Calculated properties

At the GFN1-xTB (tight binding) level, Ge3Si (P63mc) (-1.6% biaxial strain in the (0001) plane) shows a lowest ω_opt(Γ) (< 0 if imaginary) of 42.24 cm^-1. At the DFT (PBEsol) level, Sr2TiCoO6 (P4/mmm, tetragonal) (under uniaxial strain of +4.5% in the [001] direction) (remark: doubtful: the k-mesh, or the interpolation on it, may be too coarse) shows a largest local magnetic moment (spin contribution) of 1.295 μ_B. According to LAK, ScYO3 (P63/mmc, hexagonal) (at 6 gigapascals) has a calculated direct gap E_g,dir of 3.979 eV. According to DFT (PBE), theta-Al2O3 (under uniaxial strain of +1% in the [010] direction) has a largest Al–ligand distance in the first coordination shell of 2.035 Å and an average lateral strain of -0.225 %. At the DFT (r2SCAN) level, GeSi7 (Pm, monoclinic) (+4.5% shear, axes [010] and [100]) (remark: without LO-TO splitting) shows a maximum zone-center phonon frequency (no LO-TO splitting) of 509 cm^-1. According to PET-OMat-S+D3(BJ) (machine-learned potential), Sb2Se2Te (R-3m, rhombohedral) ((0001) in-plane biaxial strain of +1%) has an energy relative to the unstrained structure of 1.150 meV atom⁻¹ and an average in-plane stress (tensile positive) of 0.603 GPa. At the PET-OMAD-S (machine-learned potential) level, In3PAsSb (P3m1, trigonal) shows a bulk elastic modulus of 52 GPa. At the GFN1-xTB (tight binding) level, a nanosheet of WS2 (in-plane uniaxial ε = +0.5%, ⊥ shortest lattice translation) shows an energy relative to the unstrained structure of 0.258 meV atom⁻¹ and a uniaxial stress (tension positive) of 0.551 N/m. According to DFT (PBEsol), rock-salt SnSe (Fm-3m) has a bulk elastic modulus of 55 GPa. Measurements on SnSe (alpha-SnSe, GeS type, orthorhombic Pnma) find a bulk modulus of 31.1 GPa (synchrotron powder XRD in DAC). At the PBE+U level, Na3V2FeO6 (C2/m, monoclinic) shows a largest local magnetic moment (spin contribution) of 4.260 μ_B. According to DFT (PBEsol), argutite (GeO2) (+1.12% shear, axes [110] and [001]) has a lowest ω_opt(Γ) (< 0 if imaginary) of 149.0 cm^-1. At the DFT (PBEsol) level, rock-salt VC (Fm-3m) (+2% biaxial strain in the (001) plane) shows a lowest ω_opt(Γ) (< 0 if imaginary) of 508.0 cm^-1. According to DFT (PBE), B4AlSbAs4 (Cm, monoclinic) (+1.5% shear, axes [010] and [001]) has a directional harmonic mean hole mass ⟨1/m_h*⟩⁻¹ of 0.239 m_e, an energy relative to the unstrained structure of 1.160 meV atom⁻¹ and a shear stress component of 1.495 GPa. According to PET-OMat-S (machine-learned potential), Mn3TeO6 (R3) has a V/N of 12.2 Å3/atom. In experiments on Mn3TeO6 (R-3), the volume is 12.11 Å³/atom (293 K, diffraction). At the DFT (r2SCAN) level, WMo3Se5Te3 (P3m1, trigonal) (remark: doubtful: the gap is so narrow that the bands may be inverted) shows a conduction-band effective mass of 0.72 m_e. At the PET-OMat-S (machine-learned potential) level, ScTaMo4 (F-43m, cubic) shows an E_form of -0.02 eV per atom. According to HSE06@PBE, arsenopyrite-type RuSbS (under uniaxial strain of -0.75% in the [010] direction) has a calculated E_gap of 1.59 eV. According to DFT (PBEsol), sinoite (Si2N2O) ((100) biaxial strain, ε_∥ = +2%, ε_⊥ = 0) has an energy relative to the unstrained structure of 9.136 meV atom⁻¹ and an average in-plane stress (tensile positive) of 6.420 GPa. According to DFT (PBEsol), CoIr2 (P-3m1, trigonal) ((0001) in-plane biaxial strain of +1%) has a unit-cell edge length a of 2.689 Å, a lattice constant c of 6.322 Å, a density ρ of 18.59 g cm⁻³, a mean distance to the closest neighbouring atom of 2.563 Å, a minimum first-shell coordination distance d_min of Co of 2.563 Å and a largest Co–ligand distance in the first coordination shell of 2.689 Å. At the revPBE level, CaCu5-type NdPt5 shows a DOS within ~0.2 eV of E_F of 3.396 states/eV per atom, a spin polarisation near the Fermi level of 78.92 % and a largest local magnetic moment (spin contribution) of 3.224 μ_B. At the DFT (PBE) level, Ti3CoPd2Ge3 (Amm2, orthorhombic) (under uniaxial strain of -1% in the [001] direction) shows a unit-cell edge length a of 3.758 Å, a cell length b of 11.47 Å, a lattice constant c of 6.317 Å, a density ρ of 7.725 g cm⁻³, a mean distance to the closest neighbouring atom of 2.491 Å and a minimum first-shell coordination distance d_min of Ti of 2.651 Å. According to MACE-MPA-0+D3(BJ) (machine-learned potential), BiTeCl (P63mc, hexagonal) has a lowest ω_opt(Γ) (< 0 if imaginary) of 24.15 cm^-1. According to DFT (PBEsol), SrScSn2Si2 (Amm2, orthorhombic) has a DOS within ~0.2 eV of E_F of 0.411 states/eV per atom. According to DFT (PBE), rutile VO2 has a V/N of 10.0 Å3/atom. In experiments on VO2 (P42/mnm), the volume is 9.77 Å³/atom (diffraction). At the PET-MAD-S 1.6+D3(BJ) (machine-learned potential) level, LiBiSn2O6 (R3) (at 4 GPa) shows a V/N of 12.1 Å3/atom. According to hybrid DFT (HSE06), cooperite (PtS) has a calculated E_gap of 1.66 eV. Measurements on it find a band gap of 0.64 eV (thermal gap). According to GFN1-xTB (tight binding), WMoS4 (P-3m1) (remark: doubtful: it relaxed to a cell whose proportions differ from the given one's by over 8%) has a bulk elastic modulus of 59 GPa. According to DFT (PBE), HfSn3Se8 (Cmmm, orthorhombic) (at 1 gigapascals) has a DOS within ~0.4 eV of E_F of 0.372 states/eV per atom. According to DFT (PBE), PbSnO2 (R3m, rhombohedral) ((0001) in-plane biaxial strain of -1.5%) has a strain perpendicular to the (0001) plane of 1.581 %. According to DFT (PBEsol), Cs2Pb2Cl3I3 (P-4m2, tetragonal) has a density ρ of 4.551 g cm⁻³, a mean distance to the closest neighbouring atom of 3.162 Å, a unit-cell edge length a of 5.974 Å, a lattice constant c of 11.94 Å and a mean distance d_avg of the 6 nearest atoms from the Pb site of 2.992 Å. According to DFT (LDA), orthorhombic PtSi (at 12 gigapascals) has a DOS within ~0.2 eV of E_F of 0.219 states/eV per atom. At the HSE06@PBE level, Y2O3 (R-3c) shows a calculated E_gap of 6.15 eV. In experiments on Y2O3 (Ia-3), the band gap is 5.5 eV.